Computed values

| compound | space group | method | remark | energy of formation [eV per atom] | experimental value |
|---|---|---|---|---|---|
| Ga4AsN3 | Cm | PET-MAD-S 1.6 (machine-learned potential) | - | -0.30 | - |
| In3GaP2As2 | P3m1 | DFT-r2SCAN | doubtful: it includes the strain energy of another functional's geometry | -0.37 | - |
| Na4HgVO5 | Cmcm | PBE+U | - | -1.76 | - |
| lutetium scandium oxide | P3m1 | MACE-MPA-0 (machine-learned potential) | - | -3.67 | - |
| Cr1 Li4 Mn1 O6 | C2/c | PBE+U | - | -2.22 | - |
| tantalum diphosphide | C2/m | DFT-PBE | doubtful: it includes the strain energy of another functional's geometry | -0.69 | - |
| Ni3TeO6 | R3 | LAK | doubtful: it includes the strain energy of another functional's geometry | -1.39 | formation enthalpy -1265 kJ/mol (powder, 298 K, transpiration vapour pressure) |
| TiNb | Pmm2 | DFT-PBE | doubtful: it includes the strain energy of another functional's geometry | 0.13 | - |